Within r2SCAN+rVV10, C24H30F8N2O6 (P-1) is found to have an energy above the hull (EAH) of 324 meV atom⁻¹, an E_coh of 4.57 eV per atom and a theoretical density of 1.55 g cm⁻³. Within DFT (r2SCAN), SrPd2InGa (P4/nmm) is found to have an ε2 at 3 eV excluding the intraband (Drude) term of 5.6 and an ε2 at 5 eV excluding the intraband (Drude) term of 5.2. intermetallic RuCu3Al4 (P4/mmm) was studied in DFT (r2SCAN) (remark: metallic, and in good metals electrons carry most of the heat), where its B/G equals 2.47, its longitudinal wave velocity equals 6.13 km s⁻¹, its transverse sound velocity equals 3.15 km s⁻¹, its mean sound velocity vm equals 3.52 km s⁻¹, its Debye temperature (ΘD) equals 446 K and its minimum lattice thermal conductivity equals 1.3 W/mK. Within r2SCAN+rVV10, C12H6Br2Cu2FeN8 (C2/c) is found to have a mean atomic volume of 12.7 Å³/atom. Within r2SCAN+rVV10, C8H9N3O2S2 (P-1) is found to have an energy separation ΔE to the next valence band of 0.15 eV. Sc6Sn2CN (P4/mmm) was studied in DFT (r2SCAN), where its reflectivity for light of wavelength 450 nm equals 39 %, its reflectivity for light of wavelength 550 nm equals 41 %, its reflectivity for light of wavelength 633 nm equals 37 % and its reflectivity for light of wavelength 650 nm equals 39 %. Within r2SCAN+rVV10, C7H10ClN3O3S (P-1) is found to have a calculated minimum direct band gap of 4.10 eV. intermetallic YIn2Bi (P4/mmm) was studied in r2SCAN+rVV10, where its Y 4d projected DOS at the Fermi level (states/eV per Y atom) equals 0.51, its In 5s projected DOS at the Fermi level (states/eV per In atom) equals 0.11, its In 5p projected DOS at the Fermi level (states/eV per In atom) equals 0.28, its Bi 6s projected DOS at the Fermi level (states/eV per Bi atom) equals 0.048 and its Bi 6p projected DOS at the Fermi level (states/eV per Bi atom) equals 0.30. Within r2SCAN+U+rVV10, rubidium thallium iron chloride (RbTlFe2Cl8) (C2/m) is found to have an average spin moment per Fe atom including induced moments of 5 μB. intermetallic ScZr3Al2 (Pnma) was studied in DFT (r2SCAN), where its electronic DOS at the Fermi energy equals 0.71 per eV per atom. Mg4B2S6O25 (P-3) was studied in DFT (r2SCAN), where its B-site Vzz equals -0.89 ×10²¹ V/m², its boron electric field gradient (EFG) asymmetry parameter equals 0.00, its abs(CQ) for B equals 0.878 MHz, its highest zero-field quadrupole resonance frequency of the B nuclei equals 0.439 MHz, its S-site Vzz equals 2.46 ×10²¹ V/m² and its sulfur electric field gradient (EFG) asymmetry parameter equals 0.53. zirconium manganese carbide (Zr2Mn2C3) (C2/m) was studied in DFT (r2SCAN), where its ΔEf equals -0.54 eV per atom. C8H16FeN4Na2O4S2 (P2_1/c) was studied in r2SCAN+rVV10, where its B/G equals 1.83, its longitudinal wave velocity equals 4.88 km s⁻¹, its transverse sound velocity equals 2.75 km s⁻¹, its mean sound velocity vm equals 3.05 km s⁻¹, its Debye temperature (ΘD) equals 422 K and its minimum lattice thermal conductivity equals 1.2 W/mK. scandium ruthenium arsenide (Sc6RuAs2) (P-62m) was studied in DFT (r2SCAN), where its average QTAIM atomic volume of Sc equals 13.1 Å3, its average QTAIM atomic volume of Ru equals 38.4 Å3 and its average QTAIM atomic volume of As equals 32.2 Å3. Within DFT (r2SCAN), Mg2NH (I4_1/amd) is found to have an electron effective mass in the ab plane of 0.37 mₑ and an electron effective mass along c of 0.32 mₑ. Within hybrid DFT (HSE06), Na4Zr2TiO16C4 (C2/c) is found to have a calculated minimum direct band gap of 5.13 eV and a calculated energy gap including spin-orbit interaction of 5.02 eV. Chevrel-phase Mo6PuSe8 (R-3) was studied in hybrid DFT (HSE06), where its calculated band gap equals 0.00 eV. Ba2In2O5 (P4/mmm) was studied in DFT (r2SCAN), where its calculated band gap equals 0.72 eV. Measurements on Ba2In2O5 (Ima2) find an optical gap of 2.94 eV (at an unstated temperature, by diffuse reflectance spectroscopy, on a polycrystal). RbCuSe4 (P212121) was studied in r2SCAN+rVV10, where its abs(CQ) for Cu equals 12.8 MHz and its highest zero-field quadrupole resonance frequency of the Cu nuclei equals 6.65 MHz. Within r2SCAN+rVV10, potassium sodium indium iodide (KNa2In3I6) (C2/m) is found to have a mean atomic volume of 38.9 Å³/atom. intermetallic Sc3Pd2Pt (P-3m1) was studied in DFT (r2SCAN), where its mean atomic volume equals 17.8 Å³/atom. In2Cu2Pt2ZrHf (P-4m2) was studied in DFT (r2SCAN), where its shear modulus equals 39.1 GPa, its E equals 109 GPa, its Poisson's ratio equals 0.39, its theoretical density equals 12.3 g cm⁻³, its B equals 159 GPa and its universal anisotropy index A^U equals 3.9. thallium radium bromide (Tl2RaBr8) (C2/m) was studied in r2SCAN+rVV10, where its average QTAIM atomic volume of Tl equals 23.5 Å3, its average QTAIM atomic volume of Ra equals 33.2 Å3 and its average QTAIM atomic volume of Br equals 39.4 Å3. intermetallic FeNiRh2Pt (P2_1/m) was studied in DFT (r2SCAN), where its average partial charge on iron by Bader partitioning equals 0.69 e, its average partial charge on nickel by Bader partitioning equals 0.22 e, its average partial charge on rhodium by Bader partitioning equals -0.22 e and its average partial charge on platinum by Bader partitioning equals -0.48 e.